Within PW91, the (110) surface of chalcopyrite AgGaS2 [I-42d] (10.2 Å film) is found to have a computed direct band gap of 1.594 eV. In experiments on bulk AgGaS2 (I-42d), the band gap is 2.56 eV.

Within LAK, a two-dimensional crystal of 1T-HfSe$_{2}$ (4 layers) is found to have a computed direct band gap of 1.908 eV. As measured, bulk HfSe2 (1T, P-3m1) has a smallest direct gap of 2.02 eV (reflectivity).

Within HSE06@PBE, a sheet of CdCl2 [R-3m] (1 layer) is found to have a computed direct band gap of 5.242 eV. Experiment gives bulk CdCl2 (R-3m) a band gap of 6.4 eV (single crystal, near-normal-incidence reflectance).

Within HSE06@PBE, the (110) facet of diamond (C) (20.1 Å film, hydrogen-capped) is found to have a computed direct band gap of 2.682 eV. Measurements on bulk C (diamond, Fd-3m) find a smallest direct gap of 7.12 eV (natural diamond, onset of direct absorption, optical absorption).

Within HSE06@PBE, Zn$_{2}$CdS$_{3}$(100) [Cmc2$_{1}$, #36] (5.9 Å film) is found to have a computed direct band gap of 3.678 eV.

PbSnSTe(11$\bar{2}$0) [R3m, #160] (6.5 Å film) was studied in WC, where its computed direct band gap equals 0.554 eV.

The (10-10) surface of wurtzite GaN [P63mc] (11.2 Å film) was studied in revPBE+D3(BJ), where its computed direct band gap equals 1.615 eV. Measurements on bulk GaN (P63mc) find a band gap of 3.4 eV (bulk).

Within GGA-PBE, the (110) surface of chalcopyrite CuGaSe2 [I-42d] (8.0 Å film) is found to have a computed direct band gap of 1.000 eV. As measured, bulk CuGaSe2 (chalcopyrite, I-42d) has a band gap of 1.68 eV.

In$_{2}$Ga$_{3}$As$_{5}$(010) [Cm, #8] (4.1 Å film) was studied in HSE06 hybrid DFT, where its computed direct band gap equals 2.404 eV. As measured, Ga0.6In0.4As (alloy, F-43m) has a band gap of 0.9 eV (polycrystal, direct, n-type, extrapolated to 0 K, optical absorption).

Within PBE0@PBE, CO$_{2}$(0001) [P3$_{1}$21, #152] (4.6 Å film) is found to have a computed direct band gap of 8.613 eV.

The (10-10) surface of wurtzite ZnSe [P63mc] (14.0 Å film) was studied in GLLB-SC, where its computed direct band gap equals 2.840 eV. In experiments on bulk ZnSe (wurtzite, P63mc), the band gap is 2.8 eV (300 K, direct).

Within GGA-PBE, MgZnTe$_{2}$(11$\bar{2}$0) [R3m, #160] (8.8 Å film) is found to have a computed direct band gap of 2.413 eV.

Within GGA-PBE, rhombohedral Sb(11$\bar{2}$0) [R$\bar{3}$m, #166] (6.5 Å film) (remark: doubtful: the gap is so narrow that the bands may be crossed or inverted) is found to have a computed direct band gap of 0.081 eV.

Within GGA-PBE, Si$_{2}$CGe(110) [Pmc2$_{1}$, #26] (12.0 Å film) is found to have a computed direct band gap of 0.957 eV.

A two-dimensional crystal of InTe [P6$_{3}$/mmc, #194] (3 layers) was studied in PBEsol+D3, where its computed direct band gap equals 0.767 eV. Measurements on InTe (P63/mmc) find a band gap of 1.8 eV (film, 2 layers, scanning tunnelling spectroscopy).

A sheet of W2S3Te [Pmn21] (2 layers) was studied in DFT-LDA, where its computed direct band gap equals 0.794 eV.

Si(001) [C2/m, #12] (14.1 Å film, hydrogen-capped) was studied in HSE06@PBE, where its computed direct band gap equals 1.583 eV. In experiments on bulk Si (diamond, Fd-3m), the smallest direct gap is 3.4 eV (approximate).

B1 KF(110) (9.4 Å film) was studied in HSE06@PBE, where its computed direct band gap equals 6.639 eV. Measurements on bulk KF (Fm-3m) find a band gap of 11.0 eV.

Within HSE06@PBE, Na$_{5}$LiC$_{6}$ [Imm2, #44] is found to have a computed direct band gap of 4.701 eV.

A two-dimensional crystal of 2H-WTe$_{2}$ (1 layer) was studied in DFT-LDA, where its computed direct band gap equals 1.092 eV.

Within PBE0@PBE, Li$_{2}$NbBiO$_{6}$(11$\bar{2}$0) [R$\bar{3}$, #148] (5.3 Å film) is found to have a computed direct band gap of 3.241 eV.

Within r2SCAN meta-GGA, InScO$_{3}$(11$\bar{2}$0) [P3m1, #156] (10.1 Å film) is found to have a computed direct band gap of 2.211 eV.

Within DFT-LDA, a 2D slab of ordered Mg₀.₅Cd₀.₅Cl₂ [C2/m] (number of layers: 3) is found to have a computed direct band gap of 3.706 eV.

A two-dimensional crystal of H$_{4}$SnN$_{2}$F$_{2}$ [C2/m, #12] (2 layers) was studied in HSE06@PBE, where its computed direct band gap equals 4.840 eV.

TlTaS$_{3}$(010) [Pnma, #62] (7.1 Å film) was studied in GGA-PBEsol, where its computed direct band gap equals 2.029 eV. In the lab, bulk TlTaS3 (Pnma) shows an optical gap of 0.78 eV (at an unstated temperature).

Zn$_{3}$SeTe$_{2}$(11$\bar{2}$0) [P3m1, #156] (8.4 Å film) was studied in HSE06@PBE, where its computed direct band gap equals 2.613 eV.

Within PBE+D3(BJ), a sheet of InSbSTe2 [R3m] (3 layers) is found to have a computed direct band gap of 0.649 eV.

Within r2SCAN meta-GGA, the (11-20) surface of CuPt-ordered Ga2PAs [R3m] (7.8 Å film) is found to have a computed direct band gap of 1.927 eV. Experimentally, GaP0.5As0.5 (alloy, F-43m) has a smallest direct gap of 2.04 eV (polycrystal, 1e+17 carriers per cm³, 300 K, electroreflectance).

Within GGA-PBEsol, rhombohedral Al$_{4}$C$_{3}$ is found to have a computed direct band gap of 1.921 eV.

InAl$_{2}$As$_{3}$ [Imm2, #44] was studied in HSEsol, where its computed direct band gap equals 1.601 eV.

InGa$_{2}$N$_{3}$(100) [Cmc2$_{1}$, #36] (15.0 Å film) was studied in HSE06@PBE, where its computed direct band gap equals 2.091 eV.

Within GGA-PBEsol, In$_{2}$Ga$_{2}$As$_{3}$Sb(010) [Cm, #8] (4.2 Å film) is found to have a computed direct band gap of 1.602 eV.